DFT results

We ran rev-vdW-DF2 on rhombohedral Co<sub>2</sub>PCl (R3m) (at 2 GPa) and found that its net magnetization is 0.36 μ_B/atom.
We ran PBEsol on CaMn2Sb2 (P-3m1) (-2.4% biaxial strain in the (0001) plane, other dimensions held) and found that its net magnetization is 0.00 μ_B/atom.
Experiment gives unstrained MnFeAl2 (alloy, Pm-3m) a saturation moment per atom of 0.4725 μB (5 K, vibrating sample magnetometry). When tetragonal MnFeAl<sub>2</sub> (P4/mmm) (-1% uniaxial strain along [100]) is calculated with optB86b-vdW, the net magnetization is 0.60 μ_B/atom.
When cubic NbMnCoTl (F-43m) is calculated with r2SCAN (remark: not the ground state), the net magnetization is 1.04 μ_B/atom.
When hexagonal VWS4 (P-6m2) (-2% biaxial strain parallel to (0001)) is calculated with PBE+D3(BJ), the net magnetization is 0.11 μ_B/atom.
When tetragonal CrTi<sub>3</sub>ZrN<sub>5</sub> (I4mm) (-2.4% biaxial strain in the (001) plane) is calculated with r2SCAN+rVV10, the net magnetization is 0.23 μ_B/atom.
When tetragonal Ca<sub>2</sub>FeNbO<sub>6</sub> (P4/mmm) is calculated with PBE, the net magnetization is 0.25 μ_B/atom.
When triclinic Ti<sub>2</sub>CrFeO<sub>6</sub> (P1) is calculated with r2SCAN, the net magnetization is 0.00 μ_B/atom.
We ran rVV10 on monoclinic VSnTe<sub>4</sub> (P2/m) (+0.75% shear strain between [100] and [010]) and found that its net magnetization is 0.00 μ_B/atom.
When cubic LuMn<sub>4</sub>Cu<sub>3</sub>O<sub>12</sub> (Im-3) is calculated with PBE+U, the net magnetization is 0.80 μ_B/atom.
We ran PBE on trigonal CaMn<sub>2</sub>PAs (P3m1) (at 4 GPa) and found that its net magnetization is 0.00 μ_B/atom.
When tetragonal MnCoNi<sub>6</sub> (P4/mmm) (+1.6% biaxial strain in the (001) plane, other dimensions held) is calculated with PBEsol, the net magnetization is 1.11 μ_B/atom.
We ran PBEsol on rhombohedral MnCoTi<sub>2</sub>O<sub>6</sub> (R3) (remark: not the ground state) and found that its net magnetization is 0.40 μ_B/atom.
When hexagonal IrRh<sub>2</sub>Co<sub>9</sub> (P-62m) is calculated with PBEsol, the net magnetization is 1.38 μ_B/atom.
We ran PBE on tetragonal Mg<sub>6</sub>CdFeO<sub>8</sub> (P4/mmm) (+1% biaxial strain in the (001) plane, other dimensions held) and found that its net magnetization is 0.25 μ_B/atom.
When Sr4Fe4O11 (Cmmm) (-3% uniaxial strain along [001]) is calculated with HSE06, the net magnetization is 0.95 μ_B/atom.